First-principles data

| compound | symmetry | case | theory | remark | result | observed |
|---|---|---|---|---|---|---|
| LiZn2InSeS3 | P2/m | (001) surface | r2SCAN+rVV10 | - | ionization energy (IE) calculated with a semilocal XC functional 6.68 eV; semilocal electron affinity χ = E_vac − E_C 4.69 eV | - |
| Ni3Ga2Al(11-20) surface | P-3m1, no. 164 | - | RPA, on RPBE's structures | - | ΔE_ads of CO at the RPA level -0.72 eV | - |
| magnesium ferrite | Cmcm, no. 63 | - | r²SCAN | - | bulk modulus B 189 GPa | MgFe2O4 (alloy, Fd-3m): bulk modulus 176.3 GPa (ultrasonics at 300 MPa) |
| KXe34F(11-23) surface | P-6m2, no. 187 | - | r2SCAN+rVV10 | - | surface energy γ 0.07 J/m² | - |
| Rb3Ba10Cu2Nb15O50 | P2/m | - | HSE06 | - | theoretical E_g 1.55 eV | - |
| BaGa4O7 | P63/m | carriers: electrons | HSE06 with spin-orbit coupling where it matters, over all directions | - | electron effective mass m* 0.33 m0 | - |
| Ba8Sn3Sb4O24 | Cmmm, no. 65 | - | r²SCAN | - | shear modulus 82 GPa; Young's modulus of elasticity 203 GPa | - |
| Pb3O2(OH)2·H2O | P42/nmc | - | vdW-DF-cx | - | mean atomic volume 16.4 Å3/atom | - |
| Mn4AlB4 | Immm | - | r²SCAN | - | shear modulus 152 GPa; Young's modulus of elasticity 345 GPa | - |
| Dy3Sc2Ga3O12 | P1, no. 1 | - | HSE06 | 4f levels left out | theoretical E_g 6.18 eV | - |
| ditantalum silicide | I4/mcm, no. 140 | - | PBEsol | - | enthalpy of formation -0.61 eV per atom | formation enthalpy -30 kcal/mol, or -0.434 eV/atom (298 K) |
| NaFe16Ge7O32 | R3m | - | r2SCAN+U | - | magnetic moment per atom 0.00 μB per atom | - |
| MgZn(CN2)2 | I212121 | - | r²SCAN | - | enthalpy of formation -0.40 eV per atom | - |
| Hf3PbB5 | P-6m2, no. 187 | - | r²SCAN | - | magnetic moment per atom 0.00 μB per atom | - |
| Mg2CdBe2Te5 | Cc, no. 9 | - | r2SCAN+rVV10 | - | enthalpy of formation -0.67 eV per atom | - |
| HAs3O8 | P1, no. 1 | - | HSE06 | - | theoretical E_g 4.47 eV | - |
| LaTaO4 | Cmc21 | (081) surface | r²SCAN | perhaps lowered by a distortion | surface energy γ 1.04 J/m² | - |
| RaB2O4 | C2/m | - | r2SCAN+rVV10 | - | enthalpy of formation -2.90 eV per atom | - |
| Hf3Nb4N8(11-23) surface | P63/mmc, no. 194 | - | r²SCAN | - | surface energy γ 2.56 J/m² | - |
| Ba2CdSnO5 | Ima2, no. 46 | - | r²SCAN | - | enthalpy of formation -2.23 eV per atom | - |
| ThPt5Si | P4/mmm, no. 123 | - | r²SCAN | - | mean atomic volume 17.4 Å3/atom | - |
| Ti2TaN3 | P63/mmc, no. 194 | - | r²SCAN | - | mass density 8.95 g/cc; decomposition energy (negative if stable) 17 meV atom⁻¹; cohesive energy per atom 7.01 eV per atom; DOS(E_F) 0.32 per eV per atom | - |
| Ti3Hg2B4 | P-3m1, no. 164 | - | r²SCAN | - | mean atomic volume 12.2 Å3/atom | - |
| Zr2GeSeS4 | P3m1, no. 156 | - | HSE06 | - | enthalpy of formation -1.36 eV per atom | - |
| AuAlF8 | P-1, no. 2 | - | r2SCAN+rVV10 | - | mean atomic volume 12.5 Å3/atom | - |
| Nb4Pb2C3 | P-3m1, no. 164 | - | r2SCAN+rVV10 | - | theoretical E_g 0.00 eV | - |
| Mn2GeO4 | Imma | (001) surface | r2SCAN+U | may be polar | surface energy γ 0.95 J/m² | - |
| LiCuAl2S4 | Cmc21, no. 36 | - | r²SCAN | - | enthalpy of formation -1.21 eV per atom | - |
| Sc17RuMo2SbO36 | P1 | - | r²SCAN | - | enthalpy of formation -3.32 eV per atom | - |
| CsBa4Sn4 | Pmmn | - | r2SCAN+rVV10 | the magnetic order is undecided | magnetic moment per atom 0.07 μB per atom | - |
| RbKPbSnBr2Cl4 | P21/m, no. 11 | - | r2SCAN+rVV10 | - | magnetic moment per atom 0.00 μB per atom | - |
| Cs2Ge2Si2O9 | P-3 | - | HSE06 | - | theoretical minimum direct band gap 5.80 eV | - |